Computed values

EuH2IO2 in P2_1/m, #11 by the Hubbard-I limit (on PBEsol, with multiplets scaled to measurement) → lanthanide valence in the Hubbard-I approximation 3, ECT (VB → 4f) 2.1 eV
InPr2Sb4 in P-4m2, #115 by r2SCAN+rVV10 → volume 30.1 Å³/atom
Sr2CaNbN3 in Cmcm by r²SCAN → volume 19.1 Å³/atom
ClCuN in P-3m1, #164 by r2SCAN+D3 → E_exf 14.8 meV Å⁻²
Co2NiSi in Fm-3m, #225 by r²SCAN → formation energy from the elements -0.25 eV/atom
AgCs2I6Sc in Fm-3m, #225 by HSE06 → computed smallest direct band-gap energy Eg,dir 3.17 eV
FHOV in Pmn2_1, #31 by r²SCAN → highest magnetic moment on any atom 2.24 μB, Js 0.00 T, energetic preference for ferromagnetism over the lowest-lying alternative ordering -33.3 meV per magnetic atom
BrOY in P4/nmm, #129 by r²SCAN → volume 21.1 Å³/atom
CaCoO3 in Pnma by r²SCAN → volume 10.0 Å³/atom
AsMnO4 in P-1, #2, element: Mg by r2SCAN+U → average binding energy Eb of Mg in the voids of the host lattice 5.73 eV/atom, average Mg intercalation voltage 2.86 V, relative volume change on filling with magnesium 8.0 %, ΔE vs. competing phases (Mg-filled host) 14 meV atom⁻¹, average magnesium insertion voltage 2.86 V
AlOBr in Pca21 by HSE06 → computed electronic band gap 4.39 eV
ordered K0.5Na0.5BS2 in C2, #5 by HSE06 → computed electronic band gap 3.64 eV
CuFSeSr in P4/nmm, #129 by r2SCAN+rVV10 → density 5.80 g cm⁻³, decomposition energy (negative if stable) -23 meV atom⁻¹, E_coh 4.70 eV/atom
AlB3O6 in P2_1/c, #14 by r2SCAN+rVV10 → net spin moment 0.00 Bohr magnetons per atom
CaLiN in R-3m, #166 by r²SCAN → volume 13.4 Å³/atom
ordered Rb0.6K0.4I in C2/m, #12 by r2SCAN+rVV10 → computed electronic band gap 4.47 eV